* Sn₂GeSi [R-3m, rhombohedral], +1.2% biaxial strain in the (11-20) plane: r²SCAN average volume per atom 28.5 Å³ per atom
* IrPtRh₄Ni₂Al₈ [Imm2, orthorhombic]: MACE-MPA-0 (machine-learned potential) average volume per atom 13.4 Å³ per atom
* K2LiGaF6 [Fm-3m], at 7.5 GPa: PET-OMAD-S+D3(BJ) (machine-learned potential) average volume per atom 11.0 Å³ per atom
* Ta2SnO6 [C2/m], -1.6% biaxial strain in the (001) plane: MACE-MPA-0 (machine-learned potential) average volume per atom 14.7 Å³ per atom [experiment: unstrained Ta2SnO6 (Cc): volume 12.85 Å³/atom (diffraction)]
* In₄GaP₄Bi [R3m, rhombohedral], -3% biaxial strain in the (0001) plane: PET-MAD-S 1.6 (machine-learned potential) average volume per atom 25.7 Å³ per atom
* Ba₂CdIn₇ [P-4m2, tetragonal]: PBEsol average volume per atom 28.8 Å³ per atom
* Pt₂NiCu₉ [Cmmm, orthorhombic]: r²SCAN average volume per atom 12.1 Å³ per atom
* rock-salt ScN, +1.5% biaxial strain in the (110) plane: HSE12 average volume per atom 11.6 Å³ per atom [experiment: unstrained ScN (Fm-3m): volume 10.94 Å³/atom (diffraction)]
* MnBiO₃ [Pm-3m, cubic]: SCAN+rVV10 average volume per atom 11.5 Å³ per atom
* NaPdAu₃C₆N₆ [P312, trigonal]: r²SCAN average volume per atom 16.8 Å³ per atom
* IrTi₄Al₅ [P4/mmm, tetragonal]: PBEsol average volume per atom 15.4 Å³ per atom
* HfNbAg [I4mm, tetragonal]: PBEsol average volume per atom 18.3 Å³ per atom